Formula; Symmetry; System; expt.; Functional; Result
anatase-type zirconium dioxide; -; -; ZrO2 (P21/c): volume = 11.70 Å³/atom (diffraction); PET-OMAD-S (machine-learned potential); atomic volume 14.2 Å³ per atom
Hf2Zr3C5; R-3m; -; -; PET-OMat-S (machine-learned potential); "Voigt–Reuss–Hill shear modulus 161.4 GPa; modulus of elasticity (Hill average) 390.6 GPa; c11 436.4 GPa; c12 115.2 GPa; c13 124.1 GPa; c33 423.2 GPa"
PbGe; P-3m1; -; -; DFT (PBE); "theoretical density 7.560 g/cm^3; nearest-neighbor distance averaged over all atoms 2.674 Å; lattice constant a 3.892 Å; c-axis lattice parameter 9.371 Å; average Pb-site bond length (4 nearest neighbors) 3.313 Å"
LaLuO3 (lanthanum lutetium oxide); P3m1; -; -; DFT (PBEsol); "theoretical density 8.522 g/cm^3; nearest-neighbor distance averaged over all atoms 2.255 Å; lattice constant a 3.729 Å; c-axis lattice parameter 5.855 Å; average Lu-site bond length (4 nearest neighbors) 2.166 Å"
Ba2CaNb3O9; Cmmm; -; -; DFT (PBEsol); average DOS within approximately ±0.4 eV of the Fermi level 0.237 states/eV per atom
Zr8Mo4CN3; P-3m1; at p = 8 GPa; -; r2SCAN meta-GGA; atomic volume 15.4 Å³ per atom
K3ZnCl5; I4/mcm; -; -; DFT (PBEsol); hole effective mass (harmonic mean over directions) 2.598 m0
Cd5Hg2SeTe6; Imm2; under biaxial strain of +1% in the (001) plane; -; r2SCAN meta-GGA; "d_max from Te to its first coordination shell 2.856 Å; perpendicular strain ε_⊥ along the (001) normal -1.400 %"